{"compound": "Sn₃Ge₃N₈", "space_group": "R3̄m, rhombohedral", "system": "+0.75% biaxial strain in the (0001) plane", "method": "SevenNet-0 (machine-learned potential)", "volume per atom [Å3/atom]": 12.1}
{"compound": "lime (CaO)", "method": "GW (G0W0 from PBE)", "calculated direct band gap [eV]": 6.194, "experiment": "smallest direct gap = 7.08 eV (assigned to Γ though others put the least direct gap at X, at an unstated temperature)"}
{"compound": "Ge7Si", "space_group": "P3m1", "method": "Tersoff (force field)", "volume per atom [Å3/atom]": 22.3}
{"compound": "MgGeN₂", "space_group": "R3m, rhombohedral", "method": "DFT (PBEsol)", "bulk modulus K [GPa]": 139}
{"compound": "Ru₂CaSrO₆", "space_group": "I4̄2m, tetragonal", "system": "-2% uniaxial strain along [100]", "method": "DFT (r2SCAN)", "volume per atom [Å3/atom]": 11.7}
{"compound": "SnGeS₃Se", "space_group": "Ima2, orthorhombic", "system": "+3% biaxial strain in the (001) plane", "method": "DFT (r2SCAN)", "unit cell dimension a [angstrom]": 7.767, "lattice parameter b [angstrom]": 10.52, "unit-cell parameter c [angstrom]": 6.968, "density [g/cm^3]": 4.277, "mean distance to the closest neighbouring atom [angstrom]": 2.492, "min. Se–1NN distance [angstrom]": 2.610}
{"compound": "Zn₇S₄Se₃", "space_group": "R3m, rhombohedral", "system": "R3m order with 14% unlike pairs", "method": "mBJ", "calculated band gap [eV]": 2.78}
{"compound": "Ga₂YN₃", "space_group": "Cmcm, orthorhombic", "method": "DFT (PBE)", "volume per atom [Å3/atom]": 11.8}